DFT results

Crystal; Space group; Case; measured; Theory; Remark; Result
silicon arsenide (SiAs); -; neutral silicon vacancy defect (site 3 of 3) in a sheet, 36-atom host supercell, As-rich regime; -; r²SCAN+D4; -; defect formation enthalpy ΔH_f 2.15 eV
CoMnS3; P21/m; -; -; PBEsol+SOC; -; "DOS within ~0.2 eV of E_F 0.459 states/eV per atom; max. atomic spin moment m_s 2.233 μ_B; maximum magnitude of the site-projected orbital moment 0.005 μ_B"
Pd₂GeSi; P4mm; substitutional platinum on the palladium site (10-fold site), substitution level 1/16; -; DFT-r2SCAN; -; DOS within ~0.4 eV of E_F 0.253 states/eV per atom
CaAu8Al4; C2/m; neutral Al vacancy, 26-atom cell, from the pure elements; -; SevenNet-0 (machine-learned potential); -; defect formation enthalpy ΔH_f 1.05 eV
Mo2SeTe3; P1; -; -; M05-2X; -; "calculated largest spacing between adjacent energy levels near the Fermi level 3.260 eV; calculated energy separation between the highest filled and lowest empty states 3.260 eV"
Ta₂Mo₃S₁₀; -; neutral sulfur vacancy defect (site 1 of 5) in a sheet, 30-atom host supercell, chemical potentials taken from the elemental phases; -; DFT-HSE06; doubtful: it includes the strain energy of another functional's geometry; defect formation enthalpy ΔH_f 2.75 eV
Sc3Ti5N8; R-3m; -; -; PET-MAD-S 1.6 (machine-learned potential); -; ΔE_f -2.09 eV/atom
Pb3SnS4; P21/m; (010) surface, 6.2 Å film; -; DFT-PBEsol; -; electron affinity 3.88 eV
SrCaHgP₂; Cmc2₁; (100) surface, 8.5-Å-thick slab; -; vdW-DF3-opt1; -; calculated E_g 0.69 eV
NiO; R-3m; Hf substituting for Ni, 1 in 14; undoped NiO (R-3m): band gap = 4.0 eV (powder, O K-edge x-ray emission and absorption); DFT-HSE06; doubtful: the moment doesn't fit the electron count, so bands are partly filled on this k-mesh; "calculated largest spacing between adjacent energy levels near the Fermi level 4.038 eV; calculated energy separation between the highest filled and lowest empty states 0.000 eV; net μ_spin per cell 1.5 μ_B; max. atomic spin moment m_s 1.651 μ_B"
Bi₃Se₄; R3̄m; substitutional zirconium on the bismuth site (site 2 of 2), substitution level 1/12; -; HSE06+D3(BJ); -; DOS within ~0.4 eV of E_F 0.411 states/eV per atom
Nb₄GeSe₈; C2/m; -; -; r²SCAN+SOC; doubtful: it includes the strain energy of another functional's geometry; ΔE_f -0.88 eV/atom
Ti₂MnFe; P4/mmm; -; -; DFT-PBEsol; -; incompressibility 199 GPa
Pb2SSe; I41/amd; (001) surface, 9.0 Å film; -; DFT (LDA); doubtful: it includes the strain energy of another functional's geometry; surface energy γ 0.38 J/m2
BaIrCu; C2/m; (100) surface, 21.2-Å-thick slab; -; MS1; doubtful: it includes the strain energy of another functional's geometry; surface energy γ 0.52 J/m2
Mn₂Ta₂O₇; C2/m; -; -; DFT-r2SCAN; not the ground state; magnetic moment per atom 0.91 μB per atom